{"formula": "C4S6", "sg": "P21/c", "xc": "r2SCAN+D3(BJ)", "remark": "doubtful", "electron effective mass [mₑ]": 1.31}
{"formula": "TiSb (titanium antimonide)", "sg": "P2₁3", "xc": "LDA (VWN)", "N(E) within ~0.2 eV of EF [states/eV per atom]": 0.547}
{"formula": "Cd₄Bi₂O (cadmium bismuth oxide)", "sg": "I4/mmm", "xc": "DFT-r2SCAN", "ΔHf [eV/atom]": -0.20}
{"formula": "SiGeO4", "sg": "P21/c", "case": "on the lattice of TiGeO4", "xc": "SCAN", "electron effective mass [mₑ]": 0.25}
{"formula": "Dy2BiO2", "sg": "I4/mmm", "case": "at 10 GPa", "xc": "EV93", "theoretical electronic band gap [eV]": 0.00, "measured": "Dy2BiO2 (ThCr2Si2 type, I4/mmm) at ambient pressure: band gap = 0 eV (a metal, no gap)"}
{"formula": "Li3Sn", "sg": "Fm-3m", "xc": "DFT-PBEsol", "N(E) within ~0.2 eV of EF [states/eV per atom]": 0.321, "average electron speed at the Fermi level [10⁵ m/s]": 8.210, "GH [GPa]": 21.18, "Hill Young's modulus EH [GPa]": 51.65, "second-order elastic constant C11 [GPa]": 42.02, "second-order elastic constant C12 [GPa]": 25.03}
{"formula": "SrMnF₆ (strontium manganese fluoride)", "sg": "P312", "case": "same cell size and shape as CaMnF₆", "xc": "WC", "max. atomic spin moment ms [μ_B]": 2.664}
{"formula": "RbCrS₂O₈", "sg": "P3̄", "case": "strained +3.6% in shear between [0001] and [11̄00]", "xc": "DFT-PBEsol", "magnetic moment [μ_B/atom]": 0.25, "measured": "unstrained RbCrS2O8 (P-3): saturation moment per atom = 0.25 μB (powder, 1.8 K, magnetisation against field)"}
{"formula": "CrRh", "sg": "Pmma", "xc": "WC", "theoretical electronic band gap [eV]": 0.00}
{"formula": "stannite Cu₂CdSnS₄", "case": "+1% strain along [110], no Poisson relaxation", "xc": "PET-OMat-S (machine-learned potential)", "energy relative to the unstrained structure [meV atom⁻¹]": 0.704, "stress along the uniaxial loading direction (positive for tension) [GPa]": 1.036}
{"formula": "HfZr₂Mg₃ intermetallic", "sg": "I4/mmm", "case": "(110)-plane biaxial strain: -2%", "xc": "PET-OMAD-S (machine-learned potential)", "energy relative to the unstrained structure [meV atom⁻¹]": 1.923, "mean in-plane normal stress in the tension-positive convention [GPa]": -0.618}
{"formula": "rhombohedral S", "xc": "DFT (LDA)", "V/N [Å³ per atom]": 20.3, "measured": "volume = 24.10 Å³/atom (diffraction)"}
{"formula": "InGaS3", "sg": "R3m", "xc": "r2SCAN+D3(BJ)", "theoretical electronic band gap [eV]": 0.66, "measured": "InGaS3 (P61): band gap = 2.73 eV (imaging spectroscopic ellipsometry)"}
{"formula": "LiHg₂TlO₄ (lithium mercury thallium oxide)", "sg": "I4̄2m", "xc": "DFT-HSE06", "theoretical min. direct gap [eV]": 0.491}
{"formula": "Au₂CdPbS₃Te", "sg": "Cm", "case": "same cell size and shape as Ag₂CdPbS₃Te", "xc": "DFT-HSE06", "theoretical electronic band gap [eV]": 0.00}
{"formula": "Ti₆CoBi intermetallic", "sg": "Pm3̄", "case": "at a pressure of 6 GPa", "xc": "DFT-HSE06", "N(E) within ~0.2 eV of EF [states/eV per atom]": 0.428}